{"formula": "AgCu3Li4Sr4O8", "sg": "Pm", "xc": "SevenNet-0 (machine-learned potential)", "shear modulus (Hill average) [GPa]": 18.30, "Young's modulus (Hill average) [GPa]": 49.80, "highest zone-centre vibration of the computed cell [cm⁻¹]": 719.3, "energy of mixing from SrLiCuO2 and SrLiAgO2 in the P-4m2 structure [meV/atom]": -2.079, "Poisson's ratio (Hill average)": 0.361, "longitudinal speed of sound in a polycrystal [km/s]": 4.322}
{"formula": "Ti2ZrCoRh2", "sg": "I4mm", "xc": "MACE-MPA-0 (machine-learned potential)", "shear modulus (Hill average) [GPa]": 36.17, "Young's modulus (Hill average) [GPa]": 101.0, "highest zone-centre vibration of the computed cell [cm⁻¹]": 273.1, "energy of mixing from Ti2ZrCo3 and Ti2ZrRh3 in the P4/mmm structure [meV/atom]": -2.511, "Poisson's ratio (Hill average)": 0.396, "longitudinal speed of sound in a polycrystal [km/s]": 5.103}
{"formula": "SnIn2TeO8", "sg": "Cmmm", "xc": "MACE-MPA-0 (machine-learned potential)", "shear modulus (Hill average) [GPa]": 67.11, "Young's modulus (Hill average) [GPa]": 175.0, "Poisson's ratio (Hill average)": 0.304, "longitudinal speed of sound in a polycrystal [km/s]": 6.066, "transverse speed of sound in a polycrystal [km/s]": 3.221, "elastic Debye temperature [K]": 456.7}
{"formula": "TaMnCoGa", "sg": "F-43m", "xc": "r2SCAN", "shear modulus (Hill average) [GPa]": 132.3, "Young's modulus (Hill average) [GPa]": 333.9, "elastic constant C11 [GPa]": 389.9, "elastic constant C12 [GPa]": 155.3, "elastic constant C44 [GPa]": 143.4, "Poisson's ratio (Hill average)": 0.262}
{"formula": "Ti2HfZr3GeSi2", "sg": "Amm2", "xc": "PET-MAD-S 1.6 (machine-learned potential)", "shear modulus (Hill average) [GPa]": 66.40, "Young's modulus (Hill average) [GPa]": 167.7, "highest zone-centre vibration of the computed cell [cm⁻¹]": 323.8, "energy of mixing from Zr3Ti3GeSi2 and Zr3Hf3GeSi2 in the P-62m structure [meV/atom]": 3.206, "Poisson's ratio (Hill average)": 0.262, "longitudinal speed of sound in a polycrystal [km/s]": 5.528}
{"formula": "In2AlGa5P6Sb2", "sg": "Pm", "xc": "PET-OMAD-S (machine-learned potential)", "shear modulus (Hill average) [GPa]": 32.49, "Young's modulus (Hill average) [GPa]": 83.57, "highest zone-centre vibration of the computed cell [cm⁻¹]": 423.0, "energy of mixing from InAl3P3Sb and InGa3P3Sb in the R3m structure [meV/atom]": 13.91, "Poisson's ratio (Hill average)": 0.286, "Vickers hardness (empirical estimate) [GPa]": 4.906}
{"formula": "ordered InAs0.25P0.25Sb0.5", "sg": "I-4", "xc": "PBEsol", "shear modulus (Hill average) [GPa]": 24.27, "Young's modulus (Hill average) [GPa]": 62.80, "highest zone-centre vibration of the computed cell [cm⁻¹]": 297.6, "energy of mixing from In2PSb and In2AsSb in the I-42d structure [meV/atom]": 0.757, "Poisson's ratio (Hill average)": 0.294, "Vickers hardness (empirical estimate) [GPa]": 3.665}
{"formula": "ordered Mg0.25Cd0.75Te", "sg": "P-43m", "xc": "HSE06", "shear modulus (Hill average) [GPa]": 14.17, "Young's modulus (Hill average) [GPa]": 37.92, "elastic constant C11 [GPa]": 50.56, "elastic constant C12 [GPa]": 33.31, "elastic constant C44 [GPa]": 19.76, "Poisson's ratio (Hill average)": 0.338}
{"formula": "LiBaInCl6", "sg": "P312", "xc": "PET-MAD-S 1.6 (machine-learned potential)", "shear modulus (Hill average) [GPa]": 11.26, "Young's modulus (Hill average) [GPa]": 29.76, "elastic constant C11 [GPa]": 45.09, "elastic constant C12 [GPa]": 21.45, "elastic constant C13 [GPa]": 20.83, "elastic constant C33 [GPa]": 35.57}
{"formula": "RbSc5Te7Se", "sg": "Cm", "xc": "PET-OMat-S (machine-learned potential)", "shear modulus (Hill average) [GPa]": 18.00, "Young's modulus (Hill average) [GPa]": 45.01, "highest zone-centre vibration of the computed cell [cm⁻¹]": 261.9, "energy of mixing from RbSc5Te8 and RbSc5Se8 in the C2/m structure [meV/atom]": -3.188, "Poisson's ratio (Hill average)": 0.250, "longitudinal speed of sound in a polycrystal [km/s]": 3.347}
{"formula": "Au4Cd3MgBa3", "sg": "Cm", "xc": "SevenNet-0 (machine-learned potential)", "shear modulus (Hill average) [GPa]": 11.04, "Young's modulus (Hill average) [GPa]": 30.16, "highest zone-centre vibration of the computed cell [cm⁻¹]": 191.5, "energy of mixing from Ba3Mg4Au4 and Ba3Cd4Au4 in the Immm structure [meV/atom]": -7.445, "Poisson's ratio (Hill average)": 0.367, "longitudinal speed of sound in a polycrystal [km/s]": 2.509}
{"formula": "AuAg2Na3C6", "sg": "C2/m", "xc": "HSE06", "shear modulus (Hill average) [GPa]": 20.17, "Young's modulus (Hill average) [GPa]": 51.85, "energy of mixing from NaAgC2 and NaAuC2 in the P4/mmm structure [meV/atom]": -2.089, "Poisson's ratio (Hill average)": 0.285, "longitudinal speed of sound in a polycrystal [km/s]": 4.071, "transverse speed of sound in a polycrystal [km/s]": 2.232}
{"formula": "InMo4CrV6", "sg": "Imm2", "xc": "SevenNet-l3i5 (machine-learned potential)", "shear modulus (Hill average) [GPa]": 44.83, "Young's modulus (Hill average) [GPa]": 126.2, "highest zone-centre vibration of the computed cell [cm⁻¹]": 285.1, "energy of mixing from V6Cr5In and V6Mo5In in the Immm structure [meV/atom]": -15.08, "Poisson's ratio (Hill average)": 0.407, "longitudinal speed of sound in a polycrystal [km/s]": 5.958}
{"formula": "Sc5S2", "sg": "C2/c", "xc": "SevenNet-0 (machine-learned potential)", "shear modulus (Hill average) [GPa]": 35.50, "Young's modulus (Hill average) [GPa]": 92.89, "Poisson's ratio (Hill average)": 0.308, "longitudinal speed of sound in a polycrystal [km/s]": 6.045, "transverse speed of sound in a polycrystal [km/s]": 3.181, "elastic Debye temperature [K]": 393.2}
{"formula": "AlCoVTi", "sg": "F-43m", "xc": "PBEsol", "shear modulus (Hill average) [GPa]": 95.05, "Young's modulus (Hill average) [GPa]": 239.2, "elastic constant C11 [GPa]": 272.9, "elastic constant C12 [GPa]": 110.9, "elastic constant C44 [GPa]": 105.8, "largest spin moment on one atom [μB]": 2.110}
{"formula": "MgHgSe2", "sg": "Pmn21", "xc": "PET-OMAD-S (machine-learned potential)", "shear modulus (Hill average) [GPa]": 13.00, "Young's modulus (Hill average) [GPa]": 35.73, "Poisson's ratio (Hill average)": 0.374, "longitudinal speed of sound in a polycrystal [km/s]": 3.335, "transverse speed of sound in a polycrystal [km/s]": 1.498, "elastic Debye temperature [K]": 166.8}
{"formula": "ordered In0.5Ga0.5S0.5Se0.5", "sg": "Cm", "xc": "PET-OMat-S+D3(BJ) (machine-learned potential)", "shear modulus (Hill average) [GPa]": 16.13, "Young's modulus (Hill average) [GPa]": 40.77, "Poisson's ratio (Hill average)": 0.264}
{"formula": "ordered Si0.5Ge0.5SbSe3", "sg": "R3", "xc": "rev-vdW-DF2", "shear modulus (Hill average) [GPa]": 15.24, "Young's modulus (Hill average) [GPa]": 38.78, "highest zone-centre vibration of the computed cell [cm⁻¹]": 421.4, "energy of mixing from SiSbSe3 and GeSbSe3 in the R-3 structure [meV/atom]": -0.682, "Poisson's ratio (Hill average)": 0.273}
{"formula": "Bi4Sb2SeTe8", "sg": "Cm", "xc": "SevenNet-0+D3(BJ) (machine-learned potential)", "shear modulus (Hill average) [GPa]": 12.03, "Young's modulus (Hill average) [GPa]": 32.84, "Poisson's ratio (Hill average)": 0.365}
{"formula": "ordered TaW0.5Mo2.5N4", "sg": "P3m1", "xc": "PET-MAD-S 1.6 (machine-learned potential)", "shear modulus (Hill average) [GPa]": 165.1, "Young's modulus (Hill average) [GPa]": 410.9, "elastic constant C11 [GPa]": 458.4, "elastic constant C12 [GPa]": 177.4, "elastic constant C13 [GPa]": 144.7, "elastic constant C33 [GPa]": 565.3}
{"formula": "wurtzite HgTe", "sg": "P6_3mc", "xc": "PBEsol", "shear modulus (Hill average) [GPa]": 13.64, "Young's modulus (Hill average) [GPa]": 36.87, "elastic constant C11 [GPa]": 60.77, "elastic constant C12 [GPa]": 35.53, "elastic constant C13 [GPa]": 27.07, "elastic constant C33 [GPa]": 72.58, "lab value": "HgTe (F-43m): shear modulus = 14.7 GPa, Young's modulus = 39.4 GPa (290 K, Hill average from single-crystal stiffnesses)"}
{"formula": "CuCa2F8", "sg": "C2/m", "xc": "PBEsol", "shear modulus (Hill average) [GPa]": 18.89, "Young's modulus (Hill average) [GPa]": 51.88, "largest spin moment on one atom [μB]": 0.501, "Poisson's ratio (Hill average)": 0.373, "longitudinal speed of sound in a polycrystal [km/s]": 5.182, "transverse speed of sound in a polycrystal [km/s]": 2.331}
{"formula": "In2BaTe4", "sg": "P4/nbm", "xc": "PET-OMat-S (machine-learned potential)", "shear modulus (Hill average) [GPa]": 9.90, "Young's modulus (Hill average) [GPa]": 25.17, "elastic constant C11 [GPa]": 28.27, "elastic constant C12 [GPa]": 12.78, "elastic constant C13 [GPa]": 10.21, "elastic constant C33 [GPa]": 43.64}
{"formula": "AlCo3Si5", "sg": "C2/c", "xc": "PET-OMat-S (machine-learned potential)", "shear modulus (Hill average) [GPa]": 68.62, "Young's modulus (Hill average) [GPa]": 177.0, "Poisson's ratio (Hill average)": 0.290, "longitudinal speed of sound in a polycrystal [km/s]": 6.962, "transverse speed of sound in a polycrystal [km/s]": 3.788, "elastic Debye temperature [K]": 531.3}